At the HSE06+D3(BJ) level, monoclinic Hf₂S₂SeTe (Cm, No. 8) (under an applied pressure of 1 GPa) (remark: doubtful) shows a calculated band gap E_g of 0.26 eV.
At the hybrid DFT (HSE06) level, orthorhombic ordered Hf₀.₂₅Ti₀.₇₅O₂ (C222, No. 21) shows a calculated band gap E_g of 3.73 eV.
At the HSE06+D3(BJ) level, InBiSb2S3Te3 (Cm) (Cm order with 100% unlike pairs) shows a calculated band gap E_g of 0.86 eV.
According to HSE06@PBE, tetragonal ordered Hf₀.₅Zr₀.₅O₂ (P4̄m2, No. 115) (biaxial ε_∥ = +1.2%, (001) plane) has a calculated band gap E_g of 6.07 eV.
According to DFT (PBEsol), ZrVFe3Co (R3m) (remark: doubtful) has a calculated band gap E_g of 0.00 eV.
At the PBEsol+DMFT level, Mo3Co4Sn2 (P-3m1) shows a calculated band gap E_g of 0.00 eV.
At the DFT (r2SCAN) level, orthorhombic MgCdCu₂O₄ (magnesium cadmium copper oxide) (Cmmm, No. 65) shows a calculated band gap E_g of 0.00 eV.
At the DFT (r2SCAN) level, monoclinic Cd₂ZnWO₆ (cadmium zinc tungsten oxide) (P2₁/c, No. 14) (sheared by +3% between the [001] and [010] axes) shows a calculated band gap E_g of 2.81 eV.
At the DFT (LDA) level, monoclinic InGa₂NAsP (Cm, No. 8) shows a calculated band gap E_g of 0.00 eV.
At the HSEsol+SOC level, ZnSnSb2 (I-42d) (-1% biaxial strain in the (110) plane) shows a calculated band gap E_g of 0.38 eV. Measurements on unstrained ZnSnSb2 (I-42d) find a band gap of 0.4 eV.
At the r2SCAN+rVV10 level, monoclinic MgMoSe₄ (magnesium molybdenum selenide) (P2/c, No. 13) shows a calculated band gap E_g of 0.00 eV.
According to hybrid DFT (HSE06), rhombohedral Sr₃Sb₂O₈ (R3̄m, No. 166) ((0001) in-plane biaxial strain of +2%, no out-of-plane cell relaxation) has a calculated band gap E_g of 4.29 eV.
According to DD-RSH-CAM, tetragonal intermetallic CsKCa₂Bi₂ (P4mm, No. 99) has a calculated band gap E_g of 1.68 eV.
At the evGW@r2SCAN level, monoclinic C₁₄H₈Se₂ (P2₁/c, No. 14) (biaxial ε_∥ = +2%, (100) plane) shows a calculated band gap E_g of 4.71 eV.
At the sX-LDA level, rhombohedral ordered Mg₀.₈Zn₀.₂Te (R3m, No. 160) shows a calculated band gap E_g of 2.25 eV.
At the DFT (r2SCAN) level, rhombohedral intermetallic Mg₄RhPd₂Ag (R3̄m, No. 166) (biaxial ε_∥ = -1.5%, (112̄0) plane) shows a calculated band gap E_g of 0.00 eV.